Simulation summary

PET-MAD-S 1.6 (machine-learned potential) run on YSAt (P21/m) (remark: without LO-TO splitting) finished: highest zone-center phonon = 273 cm⁻¹
PET-OMat-S (machine-learned potential) run on AlAsIn2Sb2 (No. 156), +2% biaxial strain in the (0001) plane, other dimensions held (remark: without LO-TO splitting) finished: highest zone-center phonon = 321 cm⁻¹
DFT (PBEsol) run on Li2RhO2F (P-3m1) (remark: without LO-TO splitting) finished: highest zone-center phonon = 576 cm⁻¹
PET-OMat-S (machine-learned potential) run on GaRu2W (No. 123) (remark: without LO-TO splitting) finished: highest zone-center phonon = 218 cm⁻¹
PBE0 run on Cd4MgS5 (No. 160) (remark: without LO-TO splitting) finished: highest zone-center phonon = 373 cm⁻¹
HSE06+D3(BJ) run on CH2As4 (No. 6) (remark: without LO-TO splitting) finished: highest zone-center phonon = 3091 cm⁻¹
DFT (PBEsol) run on AsAuCa2 (No. 225) (remark: without LO-TO splitting) finished: highest zone-center phonon = 195 cm⁻¹
hybrid DFT (HSE06) run on LiPSr (No. 187), +1.2% biaxial strain in the (11-20) plane (remark: without LO-TO splitting) finished: highest zone-center phonon = 426 cm⁻¹
r2SCAN+rVV10 run on VPtS3Te (P3m1) (remark: without LO-TO splitting) finished: highest zone-center phonon = 345 cm⁻¹
hybrid DFT (HSE06) run on PTa (No. 62) (remark: without LO-TO splitting) finished: highest zone-center phonon = 406 cm⁻¹; vs experiment: PTa (I41md): highest zone-centre phonon = 411 cm⁻¹ (single crystal, Raman at room temperature)
rVV10 run on FI2KSn (No. 11), +3% biaxial strain in the (001) plane (remark: without LO-TO splitting) finished: highest zone-center phonon = 368 cm⁻¹
DFT (PBEsol) run on GeSn (No. 53), +2% uniaxial strain along [010], other dimensions held (remark: without LO-TO splitting) finished: highest zone-center phonon = 254 cm⁻¹
DFT (r2SCAN) run on F6HgInMo (No. 149), on the lattice of MoZnInF6 (remark: without LO-TO splitting) finished: highest zone-center phonon = 474 cm⁻¹
MACE-MPA-0+D3(BJ) (machine-learned potential) run on Hf2N2Te (No. 71) (remark: without LO-TO splitting) finished: highest zone-center phonon = 581 cm⁻¹
MACE-MPA-0 (machine-learned potential) run on IrMo (No. 65) (remark: without LO-TO splitting) finished: highest zone-center phonon = 170 cm⁻¹
rVV10 run on S5SeZr3 (No. 146), -1% biaxial strain in the (0001) plane (remark: without LO-TO splitting) finished: highest zone-center phonon = 312 cm⁻¹
hybrid DFT (HSE06) run on GaNTi2 (No. 166), +1.5% shear strain between [1-100] and [0001] (remark: without LO-TO splitting) finished: highest zone-center phonon = 619 cm⁻¹
PBEsol+D3(BJ) run on Al2NP (No. 160) (remark: without LO-TO splitting) finished: highest zone-center phonon = 657 cm⁻¹
PET-MAD-S 1.6 (machine-learned potential) run on Ru3W5 (No. 115) (remark: without LO-TO splitting) finished: highest zone-center phonon = 244 cm⁻¹
hybrid DFT (HSE06) run on SrPt3Cu2 (P6/mmm) (remark: without LO-TO splitting) finished: highest zone-center phonon = 249 cm⁻¹
DFT (r2SCAN) run on WO3 (P-421m), -1.5% biaxial strain in the (001) plane (remark: without LO-TO splitting) finished: highest zone-center phonon = 1086 cm⁻¹
DFT (PBEsol) run on Au4CdSc (No. 216) (remark: without LO-TO splitting) finished: highest zone-center phonon = 243 cm⁻¹
r2SCAN+D3(BJ) run on Cl2SeZn2 (No. 164), on the lattice of Zn2SCl2 (remark: without LO-TO splitting) finished: highest zone-center phonon = 284 cm⁻¹
DFT (r2SCAN) run on MgHgS2 (Pmn21), on the lattice of MgHgSe2 (remark: without LO-TO splitting) finished: highest zone-center phonon = 320 cm⁻¹